Computed values

r2SCAN run on rock-salt SrS (Fm-3m), +3% uniaxial strain along [001] finished: softest optical mode frequency at q = 0 (negative if unstable) = 142.1 cm-1
PBEsol run on zinc-blende aluminum phosphide, (111) biaxial strain, ε∥ = +3%, ε⊥ = 0 finished: softest optical mode frequency at q = 0 (negative if unstable) = 399.4 cm-1, mean high-frequency relative permittivity = 8.478, orientationally averaged refractive index in the long-wavelength limit = 2.912, extraordinary minus ordinary refractive index = -0.038; vs experiment: unstrained AlP (F-43m): electronic permittivity = 7.54, refractive index = 2.97 (at the band gap energy)
PET-OMat-S (machine-learned potential) run on cubic perovskite barium titanate, (001) in-plane biaxial strain of +1% finished: softest optical mode frequency at q = 0 (negative if unstable) = -289.6 cm-1
PBE+D3(BJ) run on ordered W₀.₅Mo₀.₅STe (No. 187) finished: softest optical mode frequency at q = 0 (negative if unstable) = 35.23 cm-1